Calculated properties

* Mg2SSe in P-4m2, +2.4% uniaxial strain along [001]: DFT-r2SCAN length of lattice vector a 4.061 Å, cell length c 5.926 Å, density 2.713 g/cc, mean NN distance 2.493 Å, minimum first-shell coordination distance d_min of S 2.471 Å, longest S–X distance (X = first-shell neighbor) 2.471 Å
* La2ZnTiO6 in R-3, rhombohedral: DFT-r2SCAN length of lattice vector a 5.623 Å, cell length c 13.46 Å, density 6.585 g/cc, mean NN distance 2.054 Å
* SrAg2GaGe in Imm2, orthorhombic: DFT-r2SCAN length of lattice vector a 4.259 Å, b-axis lattice constant 4.532 Å, cell length c 11.30 Å, density 6.787 g/cc, mean NN distance 2.759 Å
* Pd5InSe in P4/mmm: DFT-r2SCAN length of lattice vector a 4.047 Å, cell length c 7.072 Å, density 10.41 g/cc, mean NN distance 2.634 Å; vs measured: a = 4.027, c = 6.983 Å (powder XRD)
* MgLaPtGe2 in I-4m2, tetragonal: DFT-PBEsol length of lattice vector a 4.211 Å, cell length c 11.04 Å, density 8.541 g/cc, mean NN distance 2.677 Å
* CaZnSn in F-43m, cubic: DFT-PBEsol length of lattice vector a 6.598 Å, density 5.184 g/cc, mean NN distance 2.857 Å
* Ni4Au in R-3m, rhombohedral, at 8 GPa: DFT-r2SCAN length of lattice vector a 2.590 Å, cell length c 30.49 Å, density 12.14 g/cc, mean NN distance 2.442 Å, minimum first-shell coordination distance d_min of Ni 2.405 Å, longest Ni–X distance (X = first-shell neighbor) 2.698 Å
* RbAuS in Cmcm, orthorhombic: DFT-r2SCAN length of lattice vector a 6.646 Å, b-axis lattice constant 8.151 Å, cell length c 6.703 Å, density 5.754 g/cc, mean NN distance 2.671 Å, mean nearest-neighbour (NN) distance of sulfur for a coordination number of 2 2.319 Å; vs measured: a = 6.639, b = 8.119, c = 6.596 Å (diffraction, on the paper's own axes)
* La2Rh2Ag in P2/m, monoclinic, -1.2% biaxial strain in the (001) plane: DFT-r2SCAN length of lattice vector a 3.977 Å, b-axis lattice constant 3.834 Å, cell length c 7.901 Å, density 8.419 g/cc, mean NN distance 2.788 Å, minimum first-shell coordination distance d_min of La 2.826 Å
* Bi2Se3 in P21/m, monoclinic, -1.5% biaxial strain in the (100) plane: DFT-r2SCAN length of lattice vector a 7.494 Å, b-axis lattice constant 4.100 Å, cell length c 10.23 Å, density 6.923 g/cc, mean NN distance 2.845 Å, minimum first-shell coordination distance d_min of Bi 2.841 Å; vs measured: unstrained Bi2Se3 (R-3m): density 7.27 g/cm³ (solid at its melting point)
* Al4SiGe3P4 in Cm, monoclinic, -2% biaxial strain in the (001) plane: DFT-r2SCAN length of lattice vector a 19.05 Å, b-axis lattice constant 3.824 Å, cell length c 6.825 Å, density 3.213 g/cc, mean NN distance 2.347 Å, minimum first-shell coordination distance d_min of Al 2.335 Å
* LuMoO4Br in P-1, triclinic, -1.6% uniaxial strain along [001]: DFT-HSE06 length of lattice vector a 5.977 Å, b-axis lattice constant 6.588 Å, cell length c 6.832 Å, density 5.716 g/cc, mean NN distance 1.974 Å, minimum first-shell coordination distance d_min of O 1.734 Å